PET-OMat-S (machine-learned potential) run on ilmenite-type MgTiO3, -3% strain applied along the [11-20] axis finished: volume = 10.4 Å³ per atom [experiment: unstrained MgTiO3 (R-3): volume 10.26 Å³/atom (diffraction)]
r2SCAN run on RuCoSi4 (P4/mmm) finished: volume = 13.6 Å³ per atom